Calculated properties

Compound & Symmetry & Functional & Result & measured \\
\hline
V3CoO8 & P1, No. 1 & HSE06 & sizes of the largest moments within atomic spheres (Co) 2.50 μB; sizes of the largest moments within atomic spheres (V) 0.67 μB & V3CoO8 (alpha, orthorhombic Ibam): ordered moment 3.53 μB (for Co, 5 K, single crystal neutron diffraction) \\
NiPtCu & P4/nmm & r2SCAN & formation energy -0.09 eV/atom & - \\
Ga3Cu2Pd & Pmc2_1, No. 26 & r2SCAN & resistivity times mean free path along worst axis 19.7 ×10⁻¹⁶ Ω m² & - \\
MoFe2Rh5 & I4/mmm & r2SCAN & reflectance (450 nm) 71 %; reflectance (550 nm) 73 %; reflectance (633 nm) 72 %; reflectance (650 nm) 72 % & - \\